{"compound": "wurtzite GaP", "space_group": "P6_3mc", "method": "PBE", "calculated density [g cm⁻³]": 4.002, "average nearest-neighbor distance [angstrom]": 2.382, "cell parameter a [angstrom]": 3.884, "cell length c [angstrom]": 6.397, "⟨d_NN⟩ (Ga site, 4-fold coordination) [angstrom]": 2.385, "lab value": "GaP (P63mc): a = 3.839, c = 6.34 Å (nanostructure, powder X-ray diffraction); GaP (zinc blende, F-43m): density 4.138 g/cm³"}
{"compound": "Ti4ZrN5", "space_group": "Immm", "method": "PBE", "calculated density [g cm⁻³]": 5.776, "average nearest-neighbor distance [angstrom]": 2.132, "cell parameter a [angstrom]": 3.055, "b-axis lattice constant [angstrom]": 4.336, "cell length c [angstrom]": 15.31, "⟨d_NN⟩ (Ti site, 6-fold coordination) [angstrom]": 2.154}
{"compound": "La2Cu2Ag", "space_group": "P4/mbm", "method": "PBE", "calculated density [g cm⁻³]": 7.171, "average nearest-neighbor distance [angstrom]": 2.835, "cell parameter a [angstrom]": 7.738, "cell length c [angstrom]": 3.966, "⟨d_NN⟩ (Ag site, 12-fold coordination) [angstrom]": 3.346}
{"compound": "InGaO2", "space_group": "P3m1", "method": "PBE", "calculated density [g cm⁻³]": 5.086, "average nearest-neighbor distance [angstrom]": 1.991, "cell parameter a [angstrom]": 3.225, "cell length c [angstrom]": 7.849, "⟨d_NN⟩ (In site, 4-fold coordination) [angstrom]": 2.567}
{"compound": "ReSeTe", "space_group": "P-3m1", "method": "PBE+D3(BJ)", "calculated density [g cm⁻³]": 10.18, "average nearest-neighbor distance [angstrom]": 2.581, "cell parameter a [angstrom]": 3.330, "⟨d_NN⟩ (Re site, 6-fold coordination) [angstrom]": 2.624}
{"compound": "CaSn2ZnS4", "space_group": "P4mm", "method": "rev-vdW-DF2", "calculated density [g cm⁻³]": 4.253, "average nearest-neighbor distance [angstrom]": 2.621, "cell parameter a [angstrom]": 4.861, "cell length c [angstrom]": 7.784, "mean distance between the S site and its first-shell neighbors [angstrom]": 2.640}
{"compound": "Au2BiS3", "space_group": "P2_1/c", "method": "PBEsol", "calculated density [g cm⁻³]": 8.351, "average nearest-neighbor distance [angstrom]": 2.361, "cell parameter a [angstrom]": 6.903, "b-axis lattice constant [angstrom]": 6.778, "cell length c [angstrom]": 13.71, "β (conventional cell) [deg]": 120.0}
{"compound": "CoAgIr", "space_group": "Imm2", "method": "PBEsol", "calculated density [g cm⁻³]": 14.19, "average nearest-neighbor distance [angstrom]": 2.551, "cell parameter a [angstrom]": 2.686, "b-axis lattice constant [angstrom]": 3.538, "cell length c [angstrom]": 8.846, "⟨d_NN⟩ (Ir site, 12-fold coordination) [angstrom]": 2.710}
{"compound": "GeBiTe2", "space_group": "P2/m", "system": "P2/m order with 67% unlike pairs", "method": "PBEsol", "calculated density [g cm⁻³]": 7.611, "average nearest-neighbor distance [angstrom]": 3.090}
{"compound": "MnCoSi", "space_group": "F-43m", "method": "PBEsol", "calculated density [g cm⁻³]": 6.161, "average nearest-neighbor distance [angstrom]": 2.316, "cell parameter a [angstrom]": 5.349, "⟨d_NN⟩ (Si site, 8-fold coordination) [angstrom]": 2.316}
{"compound": "A15 V3Co", "method": "PBE", "calculated density [g cm⁻³]": 7.021, "average nearest-neighbor distance [angstrom]": 2.391, "cell parameter a [angstrom]": 4.644, "⟨d_NN⟩ (Co site, 12-fold coordination) [angstrom]": 2.596, "lab value": "a = 4.675 Å (cubic)"}
{"compound": "InGa2AlSe6", "space_group": "R3", "method": "PBE", "calculated density [g cm⁻³]": 5.433, "average nearest-neighbor distance [angstrom]": 2.577, "cell parameter a [angstrom]": 6.669, "cell length c [angstrom]": 17.97, "⟨d_NN⟩ (Se site, 4-fold coordination) [angstrom]": 2.671}
{"compound": "Gd3InC", "space_group": "Pm-3m", "method": "PBE", "calculated density [g cm⁻³]": 8.051, "average nearest-neighbor distance [angstrom]": 2.696, "cell parameter a [angstrom]": 4.979, "⟨d_NN⟩ (In site, 12-fold coordination) [angstrom]": 3.521, "lab value": "a = 4.953 Å (cubic antiperovskite)"}
{"compound": "WSO6", "space_group": "P4mm", "method": "r2SCAN", "calculated density [g cm⁻³]": 5.369, "average nearest-neighbor distance [angstrom]": 1.598, "cell parameter a [angstrom]": 4.834, "cell length c [angstrom]": 4.128, "⟨d_NN⟩ (S site, 3-fold coordination) [angstrom]": 1.549}
{"compound": "LuVGe4", "space_group": "F222", "method": "PBEsol", "calculated density [g cm⁻³]": 8.585, "average nearest-neighbor distance [angstrom]": 2.674, "cell parameter a [angstrom]": 5.102, "b-axis lattice constant [angstrom]": 8.718, "cell length c [angstrom]": 8.983, "⟨d_NN⟩ (Lu site, 10-fold coordination) [angstrom]": 2.833}
{"compound": "Na2CeTe2F", "space_group": "Cmmm", "method": "PBE", "calculated density [g cm⁻³]": 3.990, "average nearest-neighbor distance [angstrom]": 2.829, "cell parameter a [angstrom]": 8.435, "b-axis lattice constant [angstrom]": 9.693, "cell length c [angstrom]": 4.685, "⟨d_NN⟩ (Ce site, 2-fold coordination) [angstrom]": 2.343}